Computed values

According to r2SCAN, SrLa4Si3O13 (space group P-3) (NSP calculation) has an energy of formation of -3.57 eV/atom.
According to r2SCAN, Ra5YO6 (space group C2/m) has an energy of formation of -2.64 eV/atom.
According to r²SCAN+rVV10, Sc5Pb3 (space group P63/mcm) (NSP calculation) has an energy of formation of -0.61 eV/atom. Measurements on Sc5Pb3 (P63/mcm) find a formation enthalpy of -490 kJ/mol, or -0.635 eV per atom (give or take 0.03, by direct synthesis calorimetry).
At the r2SCAN level, Pt5PbSi (space group P4/mmm) shows an energy of formation of -0.42 eV/atom.
According to r2SCAN, Ca3Zn2Ga (space group C2/c) has an energy of formation of -0.35 eV/atom.
At the r²SCAN+rVV10 level, SrAgSn3 (space group I4mm) shows an energy of formation of -0.35 eV/atom.
According to r²SCAN+U, V2Mo2O11 (space group C2/c) has an energy of formation of -2.01 eV/atom.
At the r2SCAN level, Pb20O19 (space group P-4) (NSP calculation) shows an energy of formation of -1.18 eV/atom.
According to r²SCAN+rVV10, InGaSnO5 (space group P2/m) has an energy of formation of -1.98 eV/atom.
At the r2SCAN level, LiLa4RhO8 (space group Cmmm) shows an energy of formation of -3.02 eV/atom.
At the r2SCAN level, TaFe2B2 (space group I4/mmm) shows an energy of formation of -0.45 eV/atom.
According to r2SCAN, Ni2Ga3Ge (space group R3m) has an energy of formation of -0.30 eV/atom.